DFT results

Crystal; Space group; System; Functional; Remark; Volume [Å³ per atom]; experiment
AlB2-type titanium diboride; P6/mmm; -2.4% uniaxial strain along [1-100]; DFT (r2SCAN); -; 8; unstrained TiB2 (P6/mmm): volume = 8.59 Å³/atom (diffraction)
TiMoCu2; P4mm; -; optB88-vdW; -; 14; -
Nowotny–Juza MgLiAs; -; -; DFT (LDA); -; 19; -
cubic perovskite barium ruthenium trioxide; -; -; DFT (PBE); doubtful; 14; BaRuO3 (R-3m): volume = 13.78 Å³/atom (diffraction)
2H-elemental silicon; -; +1.6% uniaxial strain along [11-20]; DFT (PBE); -; 21; unstrained Si (Fd-3m): volume = 20.02 Å³/atom (298 K, diffraction)
CrB-type scandium monosilicide; -; -; RPBE; -; 18; -
PdRb2C2; P-3m1; -; DFT (PBEsol); -; 26; volume = 26.30 Å³/atom (diffraction)
face-centered cubic elemental potassium; -; -; DFT (PBEsol); doubtful; 71; K (Im-3m): volume = 75.62 Å³/atom (diffraction)
AlB2-type scandium diboride; -; -; DFT (PBEsol); -; 10; volume = 10.08 Å³/atom (diffraction)
C; Fd-3m; -; PBE+D3(BJ); -; 6; volume = 5.67 Å³/atom (293 K, diffraction)
W2GeSi; P-6m2; -; DFT (r2SCAN); -; 15; -
gamma-titanium monoaluminide; P4/mmm; +2% uniaxial strain along [110]; PET-OMat-S (machine-learned potential); -; 16; -
MoP; P-6m2; -; DFT (LDA); -; 14; volume = 14.35 Å³/atom (diffraction)
half-Heusler titanium nickel stannide; F-43m; at 7.5 GPa; DFT (PBE); -; 17; TiNiSn (F-43m) at ambient pressure: volume = 17.47 Å³/atom (diffraction)
zinc-blende ZnS; F-43m; -; MS2; -; 20; volume = 20.51 Å³/atom (diffraction)
K3CsF4; Pm-3m; -; PBE+D3(BJ); -; 22; -
AlB2-type vanadium diboride; -; -; AM05; -; 8; volume = 7.82 Å³/atom (diffraction)
CsCl-type GaRu; -; -; DFT (r2SCAN); -; 13; volume = 13.64 Å³/atom (diffraction)
B1 rubidium iodide; -; -; DFT (PBEsol); -; 48; volume = 49.47 Å³/atom (diffraction)
antifluorite Rb2Se; Fm-3m; -; DFT (r2SCAN); -; 44; volume = 42.97 Å³/atom (diffraction)
half-Heusler NiScSb; -; +0.5% biaxial strain in the (111) plane; DFT (PBEsol); -; 18; -
delafossite AgInO2; R-3m; -; TPSS; -; 15; volume = 14.63 Å³/atom (diffraction)
IrRu; P-3m1; -; DFT (r2SCAN); -; 14; -
rock-salt LaP; Fm-3m; at 4 GPa; DFT (PBEsol); -; 25; LaP (Fm-3m) at ambient pressure: volume = 27.18 Å³/atom (diffraction)
cubic perovskite cesium cadmium tribromide; -; -; DFT (r2SCAN); -; 34; volume = 30.28 Å³/atom (diffraction)
antifluorite dilithium sulfide; -; -2.4% biaxial strain in the (111) plane; AM05; -; 15; unstrained Li2S (Fm-3m): volume = 15.62 Å³/atom (diffraction)
Zr2HfC3; I4/mmm; -; DFT (LDA); -; 12; -
Zn2STe; P-4m2; -; DFT (PBEsol); -; 23; -
rock-salt lithium chloride; -; at 4 GPa; DFT (PBEsol); -; 15; LiCl (Fm-3m) at ambient pressure: volume = 17.00 Å³/atom (diffraction)
CdTi; P4/nmm; -; PET-MAD-S 1.6 (machine-learned potential); -; 19; volume = 18.88 Å³/atom (diffraction)
RhNiAl2; P4/mmm; -; DFT (PBEsol); -; 12; -
omega-phase titanium; -; -; GFN1-xTB (tight binding); -; 18; Ti (P63/mmc): volume = 17.66 Å³/atom (diffraction)